| Crystal | Symmetry | System | Theory | Remark | Result | measured |
|---|---|---|---|---|---|---|
| GeSi$_{3}$Ti$_{4}$ | Fmmm | ε_[001] = -1.2%, uniaxial | r2SCAN | - | average DOS within approximately ±0.2 eV of the Fermi level 0.547 states/eV per atom; E$_{strained}$ − E$_{unstrained}$ 0.539 meV atom⁻¹; longitudinal stress in uniaxial tension (+) or compression (−) -0.828 GPa | - |
| Al$_{2}$NiTa | I4/mmm | - | SCAN | - | average DOS within approximately ±0.2 eV of the Fermi level 0.720 states/eV per atom; Fermi-surface average of v$_{F}$ 2.933 10⁵ m/s | - |
| Li2InSi | P63/mmc | at 2 GPa | LDA | - | average DOS within approximately ±0.2 eV of the Fermi level 0.484 states/eV per atom | - |
| BiGeSbSe$_{4}$ | R3m | - | TPSS | doubtful | average DOS within approximately ±0.2 eV of the Fermi level 0.269 states/eV per atom | - |
| FeO$_{4}$V | Cmmm | - | PBEsol | - | average DOS within approximately ±0.2 eV of the Fermi level 0.696 states/eV per atom; spin polarization near E$_{F}$ -67.21 % | - |
| Co$_{2}$GePd$_{2}$Si | P3m1 | ε_[0001] = -0.75%, uniaxial | PBEsol | - | average DOS within approximately ±0.2 eV of the Fermi level 0.664 states/eV per atom; E$_{strained}$ − E$_{unstrained}$ 0.253 meV atom⁻¹; longitudinal stress in uniaxial tension (+) or compression (−) -0.665 GPa | - |
| L12 FePd$_{3}$ | - | under biaxial strain of +2.4% in the (001) plane, other dimensions fixed | PBEsol | - | average DOS within approximately ±0.2 eV of the Fermi level 0.948 states/eV per atom; Fermi-surface average of v$_{F}$ 2.897 10⁵ m/s; spin polarization near E$_{F}$ -48.33 %; max. atomic spin moment m$_{s}$ 3.292 μB; E$_{strained}$ − E$_{unstrained}$ 19.73 meV atom⁻¹; mean in-plane normal stress in the tension-positive convention 8.993 GPa | unstrained FePd3 (ordered AuCu3 type, Pm-3m): ordered moment = 2.73 μB (for Fe) |
| Ga$_{2}$GeIn$_{2}$Te$_{5}$ | R3m | -1.5% (0001) biaxial strain | r2SCAN | - | average DOS within approximately ±0.2 eV of the Fermi level 0.420 states/eV per atom | - |
| BiPb | P4/mmm | - | LDA | - | average DOS within approximately ±0.2 eV of the Fermi level 0.530 states/eV per atom; Fermi-surface average of v$_{F}$ 10.94 10⁵ m/s | - |
| InIrP | F-43m | - | TPSS | - | average DOS within approximately ±0.2 eV of the Fermi level 0.528 states/eV per atom; Fermi-surface average of v$_{F}$ 5.645 10⁵ m/s | - |
| Fe2PBi | P-6m2 | at 7.5 GPa | PBEsol | - | average DOS within approximately ±0.2 eV of the Fermi level 1.071 states/eV per atom; Fermi-surface average of v$_{F}$ 2.165 10⁵ m/s; spin polarization near E$_{F}$ -63.91 %; max. atomic spin moment m$_{s}$ 0.990 μB | - |
| AgInGa2 | C2/m | - | PBE | - | average DOS within approximately ±0.2 eV of the Fermi level 0.346 states/eV per atom; Fermi-surface average of v$_{F}$ 12.12 10⁵ m/s | - |